## Zr2Cd [I4/mmm, tetragonal], cell parameters taken from Zr2Ag
DFT (PBEsol) results
density of electronic states g(E) within roughly 0.2 eV on either side of the Fermi level: 1.142 states/eV per atom
⟨vF⟩: 3.168 10⁵ m/s
direction-averaged Drude plasma frequency: 4.340 eV
intraband plasma frequency ωp (E ∥ ab): 4.418 eV
ħω_p,c: 4.182 eV
ρ × λ (directional average): 10.51 10⁻¹⁶ Ω m²

## RuWNiAl [F-43m, cubic], cell parameters taken from RuCoNiAl
DFT (r2SCAN) results
density of electronic states g(E) within roughly 0.2 eV on either side of the Fermi level: 0.629 states/eV per atom
⟨vF⟩: 3.441 10⁵ m/s
maximum site-projected spin moment: 0.000 Bohr magnetons

## ordered PtGe0.5Si0.5 [P2_1/m, monoclinic], applied [010]–[001] shear of +2.25%
DFT (PBE) results
density of electronic states g(E) within roughly 0.2 eV on either side of the Fermi level: 0.268 states/eV per atom
E(ε) − E(0): 1.868 meV atom⁻¹
tangential stress: 1.635 GPa

## C11b Hf2Cu, biaxial ε∥ = -1.6%, (001) plane
DFT (r2SCAN) results
density of electronic states g(E) within roughly 0.2 eV on either side of the Fermi level: 0.450 states/eV per atom
⟨vF⟩: 4.200 10⁵ m/s
E(ε) − E(0): 5.511 meV atom⁻¹
average of the two in-plane principal stresses (tension taken as positive): -2.921 GPa

## Fe2CoNi2 [R-3m]
DFT (LDA) results
density of electronic states g(E) within roughly 0.2 eV on either side of the Fermi level: 1.414 states/eV per atom
spin polarization ratio near the Fermi energy: -23.47 %
maximum site-projected spin moment: 2.196 Bohr magnetons

## fcc Au
rev-vdW-DF2 results
density of electronic states g(E) within roughly 0.2 eV on either side of the Fermi level: 0.291 states/eV per atom
⟨vF⟩: 13.18 10⁵ m/s
Voigt–Reuss–Hill shear modulus: 22.07 GPa
polycrystalline Young's modulus (Hill): 63.28 GPa
c11: 175.3 GPa
c12: 151.3 GPa
experimental value: shear modulus = 27 GPa (approximate value), Young's modulus = 79 GPa (fcc, 293 K, annealed), C11 = 191 GPa (cubic, single crystal, 298 K, adiabatic), C12 = 163 GPa (single crystal, 300 K)

## Ta2SnS6 [C2/m, monoclinic]
PBE+D3(BJ) results
density of electronic states g(E) within roughly 0.2 eV on either side of the Fermi level: 0.219 states/eV per atom

## Nb [Im-3m, cubic], biaxial ε∥ = +1%, (001) plane
DFT (r2SCAN) results
density of electronic states g(E) within roughly 0.2 eV on either side of the Fermi level: 1.470 states/eV per atom
⟨vF⟩: 5.736 10⁵ m/s
E(ε) − E(0): 2.551 meV atom⁻¹
average of the two in-plane principal stresses (tension taken as positive): 2.291 GPa

## fcc Na
PBE+D3(BJ) results
density of electronic states g(E) within roughly 0.2 eV on either side of the Fermi level: 0.438 states/eV per atom
⟨vF⟩: 10.84 10⁵ m/s
direction-averaged Drude plasma frequency: 6.279 eV
ρ × λ (directional average): 13.18 10⁻¹⁶ Ω m²
ΔE vs. BCC: 2.87 meV atom⁻¹
experimental value: Na (Im-3m): plasma energy = 5.91 eV (from optical plasma edge, core polarisation neglected)

## IrNi3Ge2Si2 [Pm, monoclinic], biaxial ε∥ = +2%, (001) plane
r2SCAN+rVV10 results
density of electronic states g(E) within roughly 0.2 eV on either side of the Fermi level: 0.290 states/eV per atom

## Ni [Fm-3m]
DFT (PBEsol) results
density of electronic states g(E) within roughly 0.2 eV on either side of the Fermi level: 1.675 states/eV per atom
⟨vF⟩: 2.790 10⁵ m/s
spin polarization ratio near the Fermi energy: -79.83 %
Voigt–Reuss–Hill shear modulus: 105.7 GPa
polycrystalline Young's modulus (Hill): 274.4 GPa
c11: 312.5 GPa
experimental value: shear modulus = 75 GPa (fcc), Young's modulus = 210 GPa (298 K), C11 = 248.1 GPa (single crystal, 300 K)

## β-tin Si [I4_1/amd, tetragonal], +4.5% [110] uniaxial strain
DFT (PBE) results
density of electronic states g(E) within roughly 0.2 eV on either side of the Fermi level: 0.359 states/eV per atom
⟨vF⟩: 12.91 10⁵ m/s
E(ε) − E(0): 15.68 meV atom⁻¹
tension-positive uniaxial stress: 6.441 GPa

## Sr2ZnBi2 [Ibam, orthorhombic]
RPBE results
density of electronic states g(E) within roughly 0.2 eV on either side of the Fermi level: 0.075 states/eV per atom

## Pt2Ag2AlAs [P4mm], +1% biaxial strain in the (100) plane
LAK results
density of electronic states g(E) within roughly 0.2 eV on either side of the Fermi level: 0.514 states/eV per atom

## HfZrCN [R3m], +2% biaxial strain in the (0001) plane
DFT (PBE) results
density of electronic states g(E) within roughly 0.2 eV on either side of the Fermi level: 0.249 states/eV per atom
⟨vF⟩: 8.181 10⁵ m/s
E(ε) − E(0): 15.47 meV atom⁻¹
average of the two in-plane principal stresses (tension taken as positive): 9.727 GPa

## WAs2 [I4/mmm, tetragonal], cell parameters taken from WSi2
DFT (PBE) results
density of electronic states g(E) within roughly 0.2 eV on either side of the Fermi level: 0.533 states/eV per atom
⟨vF⟩: 7.353 10⁵ m/s